Experimentally, BN (hexagonal (h-BN), P63/mmc) has a smallest direct gap of 6.45 eV (film, doped, 300 K, photocurrent excitation spectroscopy). rev-vdW-DF2 predicts that h-BN in P6₃/mmc (-3% (0001) biaxial strain) has a calculated smallest direct gap of 3.756 eV.
SevenNet-0 (machine-learned potential) predicts that Hf2Nb2CrN5 in R3m (-3% biaxial strain in the (0001) plane) has a ΔE vs. the undeformed cell of 14.47 meV atom⁻¹ and an average in-plane stress (tensile positive) of -6.913 GPa.
PBEsol gives ordered Ga₁.₅Al₀.₅O₃ in R3 (+2.4% uniaxial deformation along [11̄00]) a ΔE vs. the undeformed cell of 4.737 meV atom⁻¹ and a longitudinal stress in uniaxial tension (+) or compression (−) of 6.814 GPa.
PBEsol predicts that TaVMoSi6 in P2 has a calculated band gap of 0.00 eV.
LDA predicts that Sn2PtSe6 in P-3m1 (+2.4% uniaxial strain along [11-20]) has a ΔE vs. the undeformed cell of 3.280 meV atom⁻¹ and a longitudinal stress in uniaxial tension (+) or compression (−) of 1.959 GPa.
As measured, LiNbO3 (R3c) has a smallest direct gap of 4.0 eV (single crystal, 298 K, direct transition). PBE+rVV10L gives paraelectric LiNbO₃ a calculated smallest direct gap of 2.681 eV.
PBE predicts that MnNi₉Pt₂ in P3̄m1 has a density of states within about 0.4 eV of the Fermi energy of 1.312 states/eV per atom, a spin polarisation near the Fermi level of -34.49 % and a maximum site-projected spin moment of 3.254 μB.
Experimentally, Mg0.5Zn0.5O (alloy, P63mc) has a band gap of 4.5 eV (film). HSE06@PBE gives ordered Mg₀.₅Zn₀.₅O in P3m1 (+1% (112̄0) biaxial strain) a calculated smallest direct gap of 3.504 eV.
PET-OMAD-S+D3(BJ) (machine-learned potential) gives GaInSeTe in R3m (+0.5% (0001) biaxial strain) an average volume per atom of 27.5 A^3/atom.
r²SCAN+SOC gives Cu₂Pb₂Th in P4/nmm an average volume per atom of 22.1 A^3/atom.
PBE gives ordered AlAs₀.₅P₀.₅ in P3m1 (+1.5% (101̄0) biaxial strain) a lowest optical phonon frequency at Γ (imaginary shown as negative) of 90.20 cm⁻¹ and a mean electronic dielectric constant ε∞ of 8.903.
In experiments on AuTa3 (Pm-3n), the volume is 17.78 Å³/atom (diffraction). SevenNet-0 (machine-learned potential) predicts that A15 AuTa₃ in Pm3̄n has an average volume per atom of 18.1 A^3/atom.